First-principles data

LAK on r²SCAN geometries run on low-density amorphous InGaZnO4 (4.75 g/cm³), O atom (bonded to 2 In and 1 Ga; 3.16 Å from the defect) at interstitial H (charge +1; as a hydroxyl; nearest metals Zn at 2.4 Å, In at 2.5 Å, Zn at 2.6 Å, Ga at 3.3 Å and Ga at 3.7 Å) (remark: such values missed their lab check; a learned potential made the glass) finished: quadrupole coupling C_Q of ¹⁷O = 4.74 MHz
rev-vdW-DF2 run on IrI2 on the Al/Ir-terminated (110) surface of IrAl finished: shortest bond from adsorbate Ir to surface Al = 2.38 Å, shortest bond from adsorbate Ir to surface Ir = 2.82 Å, shortest bond from adsorbate I to surface Ir = 2.75 Å, Ir-I bond length within the adsorbate = 2.59 Å
rev-vdW-DF2 run on In in place of one Mo atom 4.6 Å below the Mo(100) surface (remark: this method missed its lab check on pure metals) finished: substitution energy (In taken from gaseous InH3 minus 3/2 H2, Mo returned to solid Mo) = -0.72 eV
optB88-vdW//rev-vdW-DF2 run on reaction Co(CH2CHCH2)(CO)3* → Co(CH2CHCH2)(CO)2* + CO* on Co/Si-terminated CoSi(100) precovered with 3.8 CO per nm², in-plane cell area 1.56 nm² (remark: the same calculation in rev-vdW-DF2 missed its lab check on clean surfaces' barriers; an adsorbed state may be short-lived; the barrier may be too high, as the path starts above the reactants' lowest state; an earlier saddle may be higher) finished: reverse activation barrier from the separately adsorbed products = 2.25 eV
a mean-field microkinetic model on optB88-vdW//rev-vdW-DF2 (worse than guessing on published processes) run on thermal ALD of Ni2Si on Ni-terminated δ-Ni2Si(100) (axes b < a < c) from NiCl2, then SiH4, doses: 10 Pa for 2 s then 100 Pa for 10 s, with 5 s purges (remark: this model missed its lab check; growth from the precursor alone may be false; some by-products' volatility is assumed; saturation is unsure, as dense layers rebuild the surface; unlimited, CVD-like growth from an endless supply of gas, off the film's composition, with solid NiCl2 favoured; the amount may depend on the film's assumed reach) finished: net Ni growth per cycle (200 °C) = 30 atoms/nm², net Si growth per cycle (200 °C) = 60 atoms/nm², net Ni growth per cycle (300 °C) = 46 atoms/nm², net Si growth per cycle (300 °C) = 92 atoms/nm²
LAK + Boltzmann transport with a constant mean free path run on Pd2CaAs2 (I4/mmm), DFT-r2SCAN optimised crystal structure (remark: the same calculation in r2SCAN missed its lab check) finished: apparent carrier density from the size of the mean Hall coefficient at 295 K = 17.5 ×10²² cm⁻³, Hall mobility at 295 K per nm of mean free path = 0.248 cm²/(V s)
DD-r²SCAN run on ferroelectric orthorhombic HfO2, Si on the Hf site paired with the O self-interstitial, ground-state structure at each charge state q (remark: not checked against measurements) finished: transition level above valence band (0/-2) = 2.63 eV, pressure coefficient of the transition level's height above the valence band (0/-2) = 12 meV/GPa, pressure coefficient of the transition level's depth below the conduction band (0/-2) = -1 meV/GPa
r²SCAN+rVV10 run on wurtzite Al0.75Sc0.25N carrying Be on the cation sublattice at 2.08% site occupancy and O on the anion sublattice at 2.08% site occupancy, σ = 0, single SQS configuration, Al35Sc12BeN47O finished: mean Bader charge of Al = 2.50 e, mean Bader charge of Sc = 1.89 e, mean Bader charge of Be = 1.73 e, mean Bader charge of N = -2.34 e, mean Bader charge of O = -1.66 e
r²SCAN+rVV10 run on substrate-free TiO2 film (tetragonal rutile, P42/mnm) with (100) orientation and 6 layers of cations, +2% in-plane biaxial strain, unpassivated (remark: not checked against measurements) finished: mean bond length of O bound to 2 cations (at the surface) = 1.84 Å, mean Bader charge of O bound to 2 cations (at the surface) = -1.07 e, mean bond length of O bound to 3 cations (at the surface) = 2.00 Å, mean Bader charge of O bound to 3 cations (at the surface) = -1.19 e
ωB97M-V/C-PCM//B3LYP-D4 with no outer waters run on C5H5N binding to [Zn(H2O)6]²⁺ in water (giving [Zn(C5H5N)(H2O)5]²⁺ + H2O), ligand, in any protonation state: pyridine (remark: the same calculation in ωB97M-V/SMD missed its lab check) finished: log10 of the binding constant at 25 °C = 2.7
scalar-relativistic r²SCAN run on free pair of neutral manganese and indium atoms, lowest state identified, spin-unrestricted SCF finished: expectation value of S² (0.7 Å apart) = 0.00, expectation value of S² (0.8 Å apart) = 0.00, expectation value of S² (0.9 Å apart) = 0.26, expectation value of S² (1 Å apart) = 6.02, expectation value of S² (1.1 Å apart) = 6.02, expectation value of S² (1.2 Å apart) = 3.19
r2SCAN meta-GGA run on ZrHfO4 (Pc), Ga on the Hf site, ordered alloy, ground-state structure in each charge state (remark: not checked against measurements) finished: relaxation volume (charge -1, Fermi level at the valence band top) = -0.2 Å³, relaxation volume (charge -1, Fermi level at the conduction band bottom) = -2.2 Å³, slope of the formation energy with tensile biaxial strain in the (001) plane (charge -1, Fermi level at the valence band top) = 6 meV/%, slope of the formation energy with tensile strain under uniaxial stress along [100] (charge -1, Fermi level at the valence band top) = -2 meV/%
RPA@PBEsol//rev-vdW-DF2 run on L12 Al3Sc (Pm-3m) (remark: not checked against measurements) finished: formation energy = -0.46 eV/atom [lab value: formation enthalpy -174 kJ/mol (L12 ordered cubic, 300 K)]
r²SCAN+rVV10//rev-vdW-DF2 run on CH2CHC* → CHCHC* + H* on the Ni/Si-terminated NiSi(010) surface (lattice parameters b < a < c) (remark: not checked against measurements) finished: reaction energy (each species adsorbed separately) = 0.08 eV
r²SCAN with semicore states run on amorphous In-Ga-Zn-O (In:Ga:Zn = 1:3:6), O atom (bonded to 2 Ga and 2 Zn at 1.87 to 2.15 Å), quenched structure 2, no defects (remark: such values missed their lab check; a learned potential made the glass) finished: quadrupole coupling C_Q of ¹⁷O = -2.51 MHz
ωB97M-V//ωB97X-D3(BJ) run on gaseous SiCpCl, name: chloro(cyclopentadienyl)silicon finished: Si 3s share of the orbital emptied by vertical ionization = 31 %, Si 3p share of the orbital emptied by vertical ionization = 27 %, C 2p share of the orbital emptied by vertical ionization = 21 %, Cl 3p share of the orbital emptied by vertical ionization = 18 %, root-mean-square radius of the orbital emptied by vertical ionization = 1.9 Å
rev-vdW-DF2 run on C2H4 on a distorted clean cubic TaN(100) surface, not dissociated, surface concentration 0.65E14 cm-2 (remark: the same calculation in r2SCAN+rVV10 missed its lab check; the thin slab distorts; the surface is metastable, as it has a lower form) finished: adsorption energy (negative if bound) = -1.42 eV
PBEsol on HSE06 geometries run on alpha-Al2O3, N on the O site paired with a vacancy on the Al sublattice, charge -1, spin 1/2, about C1 symmetry, nucleus: O with 3 Al at 1.76 to 1.83 Å, 2.76 Å from the atom with the most spin finished: isotropic ¹⁷O hyperfine coupling a = -3.08 MHz, axial ¹⁷O hyperfine coupling b (A∥ = a + 2b) = -3.22 MHz, quadrupole coupling eQVzz/h of ¹⁷O = 2.78 MHz, net spin on the atom (in its Voronoi cell) = 0.020 electrons
rev-vdW-DF2 run on SiCl-covered Si-terminated IrSi(011) (cell axes b < a < c), in-plane cell area 1.57 nm² (remark: the surface itself rearranges; at best metastable in rev-vdW-DF2) finished: work function (10.8 per nm²) = 5.43 eV, mean Bader charge per adsorbate (10.8 per nm²) = 0.24 e
CCSD(T)//PBE0-D3(BJ) run on the gas-phase reaction AlH3(NEtMe2) + HF → AlH2F(NEtMe2) + H2 (remark: not checked against measurements; the reactants first form a complex; the barrier from the reactants' complex may be much higher) finished: activation enthalpy at 298 K (one step, from separated reactants) = 4.9 kJ/mol
r2SCAN meta-GGA run on beta-Si3N4 (P63/m), C on N's site next to C on N's site, charge 0, on the N site with 3 Si at 1.73 Å (remark: such values missed their lab check; the frozen core may make Si's shifts 10 to 20% too large) finished: initial-state Si 2p binding-energy shift from the perfect crystal (mean over 6 atoms 2.3 Å from the defect's centre) = -0.28 eV
DFT (PBEsol) run on Zr-doped rutile TiO2 (1 Zr replacing Ti in 8 formula units), fully strained epitaxial (101) film on MoO2, P1 phase, ideal rutile axes (remark: the same calculation in r2SCAN+rVV10 missed its lab check; for one orientation of the dopants; the cell is polar, so this may be a frozen ferroelectric's response; r2SCAN+rVV10 missed a lab check of how strain shifts anatase's soft mode; undoped rutile TiO2 comes out much too soft) finished: soft-mode frequency along a = 73 cm-1, soft-mode frequency along b = 47 cm-1, soft-mode frequency along c = 73 cm-1, soft-mode share of the ionic permittivity along a = 0.31, soft-mode share of the ionic permittivity along b = 0.32, soft-mode share of the ionic permittivity along c = 0.14
RPBE//rev-vdW-DF2 run on C2 on the Al/Co-terminated (110) surface of CoAl (remark: the same calculation in rev-vdW-DF2 missed its lab check; the program warned about an electronic state) finished: formation energy (against CH4(g) and H2(g)) = 4.10 eV
rev-vdW-DF2 run on adsorbed Al(C2H5)(CH3) on Al-terminated Al3Ta(110) finished: shortest bond from adsorbate Al to surface Ta = 2.86 Å, shortest bond from adsorbate Al to surface Al = 3.03 Å, longest Al-C bond length within the adsorbate = 2.01 Å, C-C bond length within the adsorbate = 1.54 Å
PBEsol + defect scattering theory run on NbSi2 (P6222), Pt on the Nb site (remark: not checked against measurements) finished: residual resistivity in the dilute limit (averaged over directions) = 80.2 μΩ cm per at.%
r2SCAN meta-GGA run on wurtzite Al0.75Sc0.25N with C and O substituting for 2.08% and 2.08% of the anions, respectively, σ = 0, single SQS configuration, Al36Sc12CN46O finished: longitudinal sound speed along c at open circuit = 9.30 km/s
r²SCAN molecular dynamics run on Si(100)-(2×1), with one Cl on each dimer atom, one impact of a neutral 50 eV Ar atom, incident at 55° from the normal, on a line that passes 1.76 Å from Cl 1.9 Å above the top and 0.50 Å from Cl 1.9 Å above the top, slab at 0 K, depths below the host's highest atom, negative above it (remark: one trajectory, not a mean) finished: kinetic energy of the projectile (at 0.8 fs) = 50.02 eV, kinetic energy of the projectile (at 5 fs) = 49.98 eV, kinetic energy of the projectile (at 9.2 fs) = 49.54 eV, kinetic energy of the projectile (at 13.4 fs) = 47.83 eV, kinetic energy of the projectile (at 17.8 fs) = 45.01 eV, kinetic energy of the projectile (at 22.2 fs) = 44.34 eV
HSE06 hybrid DFT run on wurtzite ZnO doped with 4.17% Ca on the cation sites, σ = 0, single SQS configuration, Zn46Ca2O48 (remark: this method missed its lab check) finished: computed band gap (counting any defect levels) = 2.64 eV
a collision-limit estimate on ωB97M(2)//PBE0-D3(BJ) run on gas-phase reaction SiH3Cl → SiH3 + Cl (remark: not checked against measurements) finished: log10 of an upper bound on the high-pressure rate constant in s⁻¹ (200 °C) = -33.4, log10 of an upper bound on the high-pressure rate constant in s⁻¹ (300 °C) = -24.6, log10 of an upper bound on the high-pressure rate constant in s⁻¹ (400 °C) = -18.5
RPBE//rev-vdW-DF2 run on Ir(cyclo[C(CHCH3)CHCHCHCH])(cod) adsorbed on Ir(211), cod: 1,5-cyclooctadiene (remark: the same calculation in rev-vdW-DF2 missed its lab check) finished: formation energy (against Ir(s), CH4(g) and H2(g)) = 16.45 eV
DFT (PBEsol) run on wurtzite ZnO with Cd on 16.7% of the cation sites, stress-free, one quasi-random Zn40Cd8O48 cell, lowest unconstrained path found for polarization reversal in 48 formula units (remark: not checked against measurements) finished: switching barrier = 53.0 meV per formula unit
ωB97M(2)//PBE0-D3(BJ) run on the gas-phase reaction Zn(iPr-fmd)2 → Zn(iPr-fmd) + iPr-fmd, iPr-fmd: N,N'-diisopropylformamidinato (remark: not checked against measurements) finished: bond dissociation enthalpy at 298 K = 378.6 kJ/mol